DFT results

Task: estimate the DFT (r2SCAN) result for tetragonal GaBa₂O₃Br [P4/nmm].
Answer: volume 18.9 Å³ per atom

Q: What does SevenNet-l3i5 (machine-learned potential) give for orthorhombic Sn₂Te₂Se [Cmc2₁]?
A: The volume is 31.1 Å³ per atom.

Q: What does DFT (r2SCAN) give for monoclinic VNb₃S₁₀ [Pm]?
A: The volume is 28.4 Å³ per atom.

Task: estimate the HISS result for Ta2Se3 [P21/m].
Answer: volume 19.9 Å³ per atom

Q: What does DFT (LDA) give for Zr3Au2In [P4/mmm] (-1% uniaxial strain along [001])?
A: The volume is 19.3 Å³ per atom.

Task: estimate the DFT (r2SCAN) result for W2Mo2P5As3 [Cm].
Answer: volume 15.6 Å³ per atom

Task: estimate the GFN1-xTB (tight binding) result for rhombohedral InB₄NP₄ [R3m].
Answer: volume 13.3 Å³ per atom

Q: What does DFT (r2SCAN) give for trigonal Sn₄Ni₃ [P-3m1]?
A: The volume is 18.9 Å³ per atom.
When Sn4Ni3 (C2/m) is measured, the volume is 17.86 Å³/atom (diffraction).

Task: estimate the r2SCAN+D3(BJ) result for urea phase IV (CH₄N₂O) (at p = 1 GPa).
Answer: volume 7.4 Å³ per atom

Task: estimate the MACE-MPA-0 (machine-learned potential) result for monoclinic Ni₂CoFeB₄ [Pm] (-3% strain applied along the [100] axis).
Answer: volume 7.8 Å³ per atom

Q: What does PET-OMat-S (machine-learned potential) give for ZrTiPd2Si2 [R3m] (+0.8% biaxial strain in the (11-20) plane)?
A: The volume is 18.0 Å³ per atom.

Q: What does DFT-PBEsol give for orthorhombic CuFe₂Ca₂ [Immm] (remark: not the ground state)?
A: The volume is 19.1 Å³ per atom.